DFT results

compound  symmetry  case  theory  remark  result  experimental value
Y5Mo2O12  C2/m  +1.5% uniaxial strain along [100]  HSE06  -  net moment 0.05 μB per atom  -
Nb2Mo5Co  No. 47  -  PBEsol  -  volume 15.3 Å³ per atom  -
ordered In0.2Al0.8As0.8Sb0.2  No. 119  at 8 GPa  EV93  -  onset of strong absorption (10 per μm) 2.884 eV; reflectance at 589 nm 30.38 %; refractive index at 589 nm 3.456; extinction coefficient at 589 nm 0.045; refractive index at 193 nm 1.275  -
TiVPtS6  No. 8  -3% biaxial strain in the (010) plane, other dimensions held  r2SCAN+rVV10  -  net moment 0.11 μB per atom  -
ZrFeCo4  No. 216  -  GAM  -  net moment 1.39 μB per atom  -
C10H18Br2N4S2Sn  No. 2  +2.4% uniaxial strain along [010]  PET-MAD-S 1.6+D3(BJ) (machine-learned potential)  doubtful: the cells may differ in a second way, such as a distortion that only some of them made, so their differences needn't come from the stated change  volume 11.4 Å³ per atom  unstrained C10H18Br2N4S2Sn (P-1): volume = 11.75 Å³/atom (293 K, diffraction)
Zr3AlTe  No. 63  -  PET-OMAD-S (machine-learned potential)  -  energy of formation -0.40 eV per atom  -
Co2Pt3  C2/m  -  PBEsol  -  density 17.39 g/cm³; mean distance to the nearest neighbour 2.614 Å; lattice constant a 8.422 Å; lattice constant b 3.771 Å; lattice constant c 5.930 Å; β of the conventional cell 134.5 °  -